Calculated properties

vdW-DF3-opt1 predicts that tetragonal Ba2Ca4Bi3F2 (I4/mmm, no. 139) has an average DOS within approximately ±0.4 eV of the Fermi level of 0.571 states/eV per atom. TM gives orthorhombic V4AlB5 (Amm2, no. 38) an average DOS within approximately ±0.4 eV of the Fermi level of 0.446 states/eV per atom. optB88-vdW gives Mg substituting for Sn in AuInSn (P42/mmc) (1 in 8) (remark: doubtful: it includes the strain energy of another functional's geometry) a substitution energy of -0.9 eV. GGA-PBEsol gives the monoclinic FePt2Ni6(001) surface (C2/m, no. 12) (21.6 Å film) a surface formation energy of 2.6 J m-2. HSE03 gives hexagonal Ce2In (P63/mmc, no. 194) a magnetic moment of 1.0 μ_B/atom. r²SCAN predicts that trigonal Co2PtNiCu4 (P3m1, no. 156) has a magnetic moment of 0.5 μ_B/atom. DFT-LDA gives the (110) surface of RhNi4 (I4/m) (11.9 Å film) an average DOS within approximately ±0.2 eV of the Fermi level of 1.699 states/eV per atom, a degree of spin polarisation around EF of -44.77 % and a largest atomic spin magnetic moment of 0.768 Bohr magnetons. HSE12s predicts that the (010) surface of Cs2TlAs (P21/m) (5.0 Å film) has a calculated energy band gap of 0.8 eV. GGA-PBEsol predicts that the tetragonal Ta3Ru4Al(110) surface (P4/mmm, no. 123) (6.5 Å film) has an E_vac − EF of 4.7 eV. HSE gives W(Ag) in B11 TiAg (1 in 16) an average DOS within approximately ±0.4 eV of the Fermi level of 0.385 states/eV per atom. GGA-PBEsol predicts that rhombohedral ScCu2InO4 (R-3m, no. 166) has a lattice parameter a of 3.256 Å and a lattice parameter c of 34.33 Å. r²SCAN gives BaPtGe (P213) a lattice parameter a of 6.790 Å, a ρ of 8.593 g/cc, a mean nearest-neighbour (NN) spacing of 2.692 Å and a smallest interatomic separation of 2.442 Å. In the lab, it shows a = 6.747 Å (chiral cubic, single crystal, 300 K, x-ray diffraction). rev-vdW-DF2 gives trigonal CsRhSe2 (P-3m1, no. 164) an electron band mass of 0.38 m_e. GFN1-xTB (tight binding) gives a neutral Ti vacancy (site 3 of 4) in Ti3Se5 (P-1) (32-atom cell) an average DOS within approximately ±0.4 eV of the Fermi level of 2.203 states/eV per atom. HSEsol gives the tetragonal EuRh2Ge2(100) surface (I4/mmm, no. 139) (8.2 Å film) a magnetic moment of 1.4 μ_B/atom. N12 predicts that rhombohedral FeCo3N (R-3m, no. 166) has a magnetic moment of 1.5 μ_B/atom. r²SCAN gives Ir(V) in monoclinic lutetium orthovanadate (C2/c, no. 15) (1 in 4) a total spin moment per cell of 1.999 Bohr magnetons and a largest atomic spin magnetic moment of 1.104 Bohr magnetons. r2SCAN+SOC gives Zn(Al) in tetragonal CoGa4Al (I4/mcm, no. 140) (1 in 4) (remark: doubtful: it includes the strain energy of another functional's geometry) a substitution energy of 0.5 eV. GGA-PBEsol predicts that triclinic ZrTiZn4Al10 (P-1, no. 2) has an E_form of -0.2 eV atom⁻¹. r2SCANh predicts that V(H)^× in trigonal BaMgBiH (P3m1, no. 156) (32-atom cell) (remark: doubtful) has a calculated maximum gap around the Fermi energy of 0.972 eV. MACE-MPA-0 (machine-learned potential) gives the (110) surface of Au3Ag7 (C2/m) (7.8 Å film) a surface formation energy of 0.9 J m-2. HSE predicts that V(K)^× in tetragonal KAuSe2 (P4/mbm, no. 127) (32-atom cell, from the pure elements) (remark: doubtful: it includes the strain energy of another functional's geometry) has an E_form of 3.6 eV. HSE predicts that As(Ir)^× (site 2 of 3) in tetragonal La2Ir4CuAs3 (P-4m2, no. 115) (40-atom cell, from the pure elements) (remark: doubtful: it includes the strain energy of another functional's geometry) has an E_form of 1.8 eV. GGA-PBEsol predicts that Ag substituting for Co in VCo3 (Pm-3m) (1 in 24) has a substitution energy of 2.0 eV.